crystal & symmetry & theory & cell volume per atom [Å3/atom] & observed \\
\hline
Na2SeO4 & Fddd & DFT-r2SCAN & 14 & volume 13.94 Å³/atom (diffraction) \\